First-principles data

compound, symmetry, theory, result, experimental value
trigonal PuCrTlO6, "P-31c, no. 163", DFT-r2SCAN, net magnetization 0.51 T, -
Fe7Co, P4/mmm, DFT-r2SCAN, net magnetization 2.55 T; P(E_F) -60 %, -
Na2PuSbSe4, P2/m, r2SCAN+rVV10, net magnetization 0.28 T, -
monoclinic PuLaCs2Se4, "P2/m, no. 10", r2SCAN+rVV10, net magnetization 0.21 T, -
cubic Zn4CrMg, "F-43m, no. 216", DFT-r2SCAN, net magnetization 0.52 T; P(E_F) -51 %, -
K4YU3S8, R-3m, r2SCAN+rVV10, net magnetization 0.25 T; P(E_F) 100 %, -
monoclinic TiCr2Na2Se6, "C2/m, no. 12", DFT-r2SCAN, net magnetization 0.28 T, -
triclinic Cr3NiP6Te2O24, "P1, no. 1", r2SCAN+U, net magnetization 0.052 T, -
orthorhombic Nb2SnF11, "Ibam, no. 72", DFT-r2SCAN, net magnetization 0.055 T; P(E_F) 100 %, -
monoclinic W5O19P2, "P21/c, no. 14", r2SCAN+U, net magnetization 0.065 T; P(E_F) 96 %, -
cubic Co6La12Sr, "Im-3, no. 204", DFT-r2SCAN, net magnetization 0.015 T; P(E_F) -5 %, -
Heusler SnTiCo2, "Fm-3m, no. 225", DFT-r2SCAN, net magnetization 0.42 T; P(E_F) 100 %, "saturation moment per atom 0.4925 μB (L2_1 Heusler, 5 K, SQUID magnetometry)"
tetragonal Ni15CoGe4, "P4/mmm, no. 123", DFT-r2SCAN, net magnetization 0.30 T; P(E_F) -62 %, -
Fe14GaSi, P4/mmm, DFT-r2SCAN, net magnetization 2.25 T; P(E_F) -37 %, -
hexagonal Al2Pd3Eu, "P6/mmm, no. 191", DFT-r2SCAN, net magnetization 0.76 T; P(E_F) 54 %, -
Sr2VS4, Pnn2, r2SCAN+rVV10, net magnetization 0.066 T, -
monoclinic Pu3Ba4LiO12, "C2/m, no. 12", DFT-r2SCAN, net magnetization 0.11 T, -
monoclinic PuTl2KCl6, "P21/c, no. 14", r2SCAN+U, net magnetization 0.18 T, -
Eu3US6, R-3, r2SCAN+rVV10, net magnetization 0.89 T; P(E_F) 100 %, -
monoclinic VSnLi4O6, "C2, no. 5", r2SCAN+U, net magnetization 0.10 T, -
cubic AlNiFeNb, "F-43m, no. 216", DFT-r2SCAN, net magnetization 0.44 T; P(E_F) 99 %, -
orthorhombic RhMn3Zr4, "Pmmm, no. 47", DFT-r2SCAN, net magnetization 0.55 T; P(E_F) -47 %, -
Y2TaNbSi2, P-4m2, DFT-r2SCAN, net magnetization 0.12 T; P(E_F) 27 %, -
BaU4O10, I4/mmm, r2SCAN+U, net magnetization 0.33 T; P(E_F) 100 %, -